Computed values

Compound, Space group, Case, Method, Remark, Result, observed
rocksalt ZrN, "Fm-3m, No. 225", -, PBEsol, -, N(E) within ~0.4 eV of EF 0.322 states/eV per atom, -
rhombohedral MnBi2S2Te2, "R3m, No. 160", -, rev-vdW-DF2, -, calculated highest occupied to lowest unoccupied eigenvalue gap 0.000 eV, -
monoclinic Cd3HgZnTe5, "Cm, No. 8", -, PBE, doubtful: it includes the strain energy of another functional's geometry, enthalpy of formation -0.38 eV per atom, -
C54 TiSi2, Fddd, "(010) surface, 8.1 Å film", LDA, -, ⟨dNN⟩ 2.479 Å; film thickness (nucleus to nucleus) 7.040 Å; minimum interatomic distance 2.469 Å, -
hexagonal Cs2Mg2Br3I3, "P-6m2, No. 187", -, PBE0@PBE, -, calculated electronic band gap 5.33 eV, -
rocksalt InN, -, "neutral point defect V_In, simulation box of 32 atoms", PBEsol, -, mean radial shift ⟨Δr⟩ of the defect's first neighbours (negative if inward) 0.157 Å; maximum host-atom displacement 0.157 Å, -
monoclinic ordered TiSi0.5Ge0.5 (010) surface, "C2/m, No. 12", t_film = 3.6 Å, PET-OMat-S (machine-learned potential), -, E_surf 1.54 J/m^2, -
wurtzite CdTe (10-10) surface, -, t_film = 15.8 Å, WC, -, electron affinity (EA) 4.14 eV, CdTe (F-43m): electron affinity 4.28 eV
rhombohedral GeSb2Te4, "R-3m, No. 166", -, LDA, -, N(E) within ~0.4 eV of EF 0.443 states/eV per atom, -
W2MoSi6, C222, "(001) surface, 13.3 Å film", PBE, -, work function φ 4.27 eV, -
MgZnSe2, R3m, "Bi substituting for Se (next to 3 Mg and 1 Zn), 1 in 14", PBE, -, total spin moment per cell 1 μB; largest on-site spin moment 0.228 μB, -
orthorhombic Ca2PdCd (010) surface, "Amm2, No. 38", t_film = 6.2 Å, PET-OMat-S (machine-learned potential), -, E_surf 0.55 J/m^2, -
tetragonal ScIn3Te4, "I-42m, No. 121", -, LDA, -, second-order elastic constant C11 45.98 GPa; second-order elastic constant C12 14.29 GPa; second-order elastic constant C13 24.07 GPa; second-order elastic constant C33 70.87 GPa; second-order elastic constant C44 -3.79 GPa, -
monoclinic TlGeF3, "P2_1/m, No. 11", -, HSE06@PBE, -, calculated min. direct gap 4.433 eV, -
RhIrO4, Cmmm, -, WC, -, N(E) within ~0.4 eV of EF 0.514 states/eV per atom, -
Pd3P, Pnma, -, PBEsol, -, enthalpy of formation -0.53 eV per atom, -
orthorhombic ordered W0.5Mo0.5Se2, "Pmma, No. 51", "atomically thin sheet, 2 monolayers", LDA, -, VBM depth below vacuum 5.39 eV, -
trigonal Mg3Zn2CdO6 (10-10) surface, "P31m, No. 157", t_film = 5.0 Å, r2SCAN, -, ⟨dNN⟩ 1.915 Å; film thickness (nucleus to nucleus) 3.662 Å; minimum interatomic distance 1.854 Å, -
monoclinic AgInI4, "P2/m, No. 10", "atomically thin sheet, 1L", PBEsol, -, calculated min. direct gap 0.904 eV, -
rhombohedral Mg6ZnS7, "R-3m, No. 166", "neutral point defect V_S (site 3 of 4), simulation box of 42 atoms", PBE, -, mean radial shift ⟨Δr⟩ of the defect's first neighbours (negative if inward) -0.083 Å; maximum host-atom displacement 0.084 Å, -
zincblende SiC, -, -, PBE, -, highest zone-center phonon frequency of the computed cell 802.6 1/cm; ΔE_mix vs. Fd-3m C and Fd-3m Si -271.6 meV/atom, -
trigonal ordered In0.5Ga0.5N, "P3m1, No. 156", -, GFN1-xTB (tight binding), -, volume 15.0 Å³ per atom, -
monoclinic FeSO4F, "C2/c, No. 15", -, PBEsol, not the ground state, θD^el 478.5 K, -
ZnGePAs, R3m, "(11-20) surface, 8.0 Å film", PBE, -, calculated electronic band gap 0.27 eV, -
cubic TiGa3 (111) surface, "Pm-3m, No. 221", t_film = 11.4 Å, r2SCAN, -, work function φ 4.32 eV, -
C15 ZrZn2, -, "point defect Y_Zr, 1-in-8 replacement", PBEsol, -, N(E) within ~0.4 eV of EF 0.939 states/eV per atom, -
trigonal HfZr2N3, "P-3m1, No. 164", "point defect O_N (next to 6 Zr), O doping level: 8.33%", PBEsol, -, unit-cell parameter a 3.201 Å; lattice constant c 7.876 Å; mean distance between the dopant and its 6 nearest neighbours 2.320 Å; volumetric strain based on volume per atom -0.027 %, -
monoclinic ordered Mg0.5Zn0.5O, "Cm, No. 8", "neutral point defect Li_i, pure-element reservoirs, 36-atom supercell", rSCAN, doubtful: it includes the strain energy of another functional's geometry, defect formation energy 0.62 eV, -
rutile MoO2 (001) surface, "P4_2/mnm, No. 136", t_film = 6.7 Å, revPBE, -, calculated electronic band gap 0.00 eV, -
TaMoS2Se2, P-6m2, "Bi substituting for Ta, 1 in 4", LDA, -, N(E) within ~0.4 eV of EF 0.282 states/eV per atom, -
hexagonal HfNb2Mo3N6, "P-6m2, No. 187", -, PBEsol, -, N(E) within ~0.4 eV of EF 0.450 states/eV per atom, -
monoclinic ordered PbS0.5Se0.5, "Cm, No. 8", -, PBE, -, volume 29.7 Å³ per atom, -